Simulation summary

Calculations on HfTaCoSi₂ (I-4m2, no. 119) with PBEsol yield a DOS near EF (about ±0.2 eV) of 0.687 states/eV per atom, a spin polarisation in the vicinity of the Fermi level of -5.74 % and a largest local spin magnetic moment μ_spin of 1.011 μ_B. In the lab, Sr2RuO4 (I4/mmm) at ambient pressure shows a volume of 13.55 Å³/atom (100 K, diffraction). With AM05, we obtain for layered perovskite Sr₂RuO₄ (I4/mmm, no. 139) (at 10 GPa) a V/N of 12.7 Å³/atom. Calculations on La₄CoBi₂ (P2₁/m, no. 11) with PBEsol (remark: without LO-TO splitting) yield an ω_max(Γ) of 186 cm⁻¹. Calculations on ordered Fe₅Sn₀.₅Ge₀.₅ (C2/m, no. 12) (on the lattice of Fe10SnPb) with PBEsol yield a magnetic moment of 1.82 Bohr magnetons per atom. Calculations on C₄H₅NO₃ (P2₁2₁2₁, no. 19) with LDA yield a CBM effective mass of 9.12 m_e. With r2SCAN, we obtain for Na₃PSe₄ (Pmn2₁, no. 31) a formation energy of -0.84 eV per atom. Calculations on alpha-NbPd₃ (+2.4% biaxial strain in the (001) plane) with TM yield a DOS near EF (about ±0.2 eV) of 0.495 states/eV per atom, a mean magnitude of the group velocity on the Fermi surface of 4.327 10⁵ m/s, an energy difference ΔE with respect to the unstrained lattice of 15.12 meV per atom and an average in-plane stress (tensile positive) of 6.472 GPa. With PBEsol, we obtain for Co₂NiSn (P4/mmm, no. 123) a μ_orb of the most magnetic element of 0.061 μ_B. Calculations on CaCu₄P₂ (P4₂/mnm, no. 136) with HSE06 yield a calculated bandgap energy of 0.00 eV. With MACE-MPA-0 (machine-learned potential), we obtain for WGaP (C2, no. 5) (+3% biaxial strain in the (001) plane) a V/N of 14.8 Å³/atom. Calculations on C12H12Cl4N2Ni (P-1) with PET-OMat-S+D3(BJ) (machine-learned potential) yield a lowest optical phonon frequency at Γ (imaginary shown as negative) of 68.34 cm⁻¹. Calculations on ordered LuSe₀.₈S₀.₂ (I4/mmm, no. 139) (-1% biaxial strain in the (001) plane) with PBEsol yield a V/N of 20.7 Å³/atom. With PET-OMAD-S (machine-learned potential), we obtain for InSbTe₂ (P4/mmm, no. 123) an energy difference ΔE with respect to the R-3m ordered configuration of -4.741 meV per atom. Calculations on CuNbO₃ (P2₁/c, no. 14) (+1% biaxial strain in the (001) plane) with HLE16 yield a threshold energy for strong absorption (10 per micrometer) of 1.511 eV, a 589 nm reflectivity of 33.47 %, a refractive index at a wavelength of 589 nm of 3.018, an optical extinction coefficient at a wavelength of 589 nm of 1.414, a refractive index at a wavelength of 193 nm of 1.268 and an optical extinction coefficient at a wavelength of 193 nm of 1.092. Calculations on Pt₄Au₃Sn (I4/mmm, no. 139) with r²SCAN+rVV10 yield a DOS near EF (about ±0.2 eV) of 0.353 states/eV per atom. Calculations on Ti₃Mo₂Cu (P-3m1, no. 164) with MVS yield a DOS near EF (about ±0.2 eV) of 0.863 states/eV per atom. Experiment gives NaCrSe2 (R-3m) an ordered moment of 2.3 μB (for Cr, neutron diffraction). With LDA, we obtain for NaCrSe₂ (P-3m1, no. 164) a largest local spin magnetic moment μ_spin of 3.269 μ_B. Calculations on BaCuSeF (P4/nmm, no. 129) with HSE06 yield a CBM effective mass of 0.41 m_e. With PET-OMat-S (machine-learned potential), we obtain for Ni₉AlSn₂ (I4/mmm, no. 139) (I4/mmm order with 56% unlike pairs) a V/N of 12.4 Å³/atom. Calculations on MoP (I4₁md, no. 109) with SOGGA11 yield a DOS near EF (about ±0.2 eV) of 0.624 states/eV per atom and a mean magnitude of the group velocity on the Fermi surface of 3.841 10⁵ m/s. Calculations on C₁₂H₈O₄S₄ (C222₁, no. 20) (-2.4% biaxial strain in the (001) plane) with BLYP+D3 yield a CBM effective mass of 1.62 m_e. With PBEsol, we obtain for BaTi₄O₉ (Pmmn, no. 59) a V/N of 12.3 Å³/atom. With PBEsol+DMFT, we obtain for NaCrHfTe₄ (Cm, no. 8) a largest local d moment surviving at long times in the paramagnet of 3.442 μ_B and a highest instantaneous on-site magnetic moment of the d electrons of 3.638 μ_B. With LDA+SOC, we obtain for Ga₃BN₂P₂ (P3m1, no. 156) (at 12 GPa) a DOS near EF (about ±0.2 eV) of 0.146 states/eV per atom.